Computed values

* S3Sb2 (C2/m, no. 12): PBE+D3 cell volume per atom 25 Å³ per atom [measured: S3Sb2 (Pnma): volume = 24.37 Å³/atom (diffraction)]
* GeIrRuSi (P4mm, no. 99), ε_biax = +1% in the (001) plane: optB88-vdW density of states within about 0.2 eV of the Fermi energy 0.609 states/eV per atom, average Fermi velocity 4.039 10⁵ m/s, strain energy per atom 3.103 meV per atom, average in-plane stress (tensile positive) 2.884 GPa
* W3MoO12 (P4), -3% biaxial strain in the (001) plane: DFT-PBE cell volume per atom 14 Å³ per atom
* B2 GaNi (Pm-3m, no. 221): DFT-PBE density of states within about 0.2 eV of the Fermi energy 0.449 states/eV per atom, average Fermi velocity 6.794 10⁵ m/s, Voigt–Reuss–Hill shear modulus 41.08 GPa, Young's modulus (Voigt–Reuss–Hill average) 113.0 GPa, elastic constant C11 171.1 GPa, elastic constant C12 142.3 GPa
* CoFe6Pt (Amm2, no. 38): SCAN calculated band gap 0.0 eV
* SnTi3 (Pm-3m, no. 221): DFT-r2SCAN cell volume per atom 18 Å³ per atom
* AgCs2S4Ta (Fddd, no. 70), ε_[001] = +3%, uniaxial: DFT-PBEsol strain energy per atom 1.343 meV per atom, uniaxial stress (+ tensile, − compressive) 0.511 GPa
* BaO6SrZr2 (Amm2, no. 38), initial space group Cm: revPBE calculated minimum direct band gap 3.565 eV
* SrGeTeO6 (P312): HSE06@PBE calculated band gap 5.1 eV
* NbSi4TiZr2 (Pmmm, no. 47), ε_biax = +2.4% in the (001) plane: DFT-PBE density of states within about 0.2 eV of the Fermi energy 0.529 states/eV per atom
* D022 Pd3Ta: AM05 density of states within about 0.2 eV of the Fermi energy 0.351 states/eV per atom, average Fermi velocity 5.366 10⁵ m/s
* MoO8Ti2Zr (C222, no. 21): DFT-PBE cell volume per atom 13 Å³ per atom
* C4MoZr3 (C2/m, no. 12), ε_[001] = +1.5%, uniaxial: revPBE density of states within about 0.2 eV of the Fermi energy 0.355 states/eV per atom
* Na4AsBr (I4/mmm), -3% biaxial strain in the (001) plane: PET-OMAD-S (machine-learned potential) (remark: without LO-TO splitting) highest-frequency Γ mode without LO–TO splitting 219 1/cm
* MoNW (I41md, no. 109), ε_[110] = +2%, uniaxial: DFT-PBEsol lattice constant a 4.271 Å, unit-cell edge length c 7.854 Å, D_calc 13.62 g cm⁻³, average nearest-neighbour interatomic distance 2.080 Å, smallest first-neighbour distance of nitrogen 2.079 Å, maximum first-shell bond length around nitrogen 2.139 Å
* B2 NiAl (Pm-3m), +2.4% uniaxial strain along [001]: DFT-PBEsol cell volume per atom 12 Å³ per atom [measured: unstrained NiAl (Pm-3m): volume = 11.96 Å³/atom (diffraction)]
* SSeZn2 (R3m, no. 160): DFT-r2SCAN total energy with respect to the P3m1 structure -1.51 meV per atom
* I2Li4Se2Sr (P4/mmm, no. 123), ε_[110] = +1%, uniaxial: RPBE harmonic mean of the directional hole effective masses 0.794 mₑ, strain energy per atom 0.299 meV per atom, uniaxial stress (+ tensile, − compressive) 0.348 GPa
* hexagonal GeSb4Te7: HSE06@PBE (remark: doubtful: the step to a band edge, which was taken from another method's bands, may not hold here) calculated minimum direct band gap 0.264 eV
* Co2Cu2Ni (Immm, no. 71): DFT-PBEsol total magnetic moment per atom 0.7 μB per atom
* NiPd2Pt5Si8 (Pm, no. 6), ε_[010] = +2.4%, uniaxial: PET-OMat-S (machine-learned potential) strain energy per atom 3.095 meV per atom, uniaxial stress (+ tensile, − compressive) 2.826 GPa
* zinc-blende GeSi (F-43m, no. 216), ε_[111] = +2%, uniaxial: DFT-PBEsol calculated minimum direct band gap 1.303 eV
* MgZn4O5 (P3m1), -1% biaxial strain in the (0001) plane: rigid-ion Morse (force field) strain energy per atom 1.343 meV per atom, average in-plane stress (tensile positive) -1.876 GPa
* LuO4Ta (I-4m2, no. 119): DFT-r2SCAN (remark: doubtful) average electron effective mass 0.52 mₑ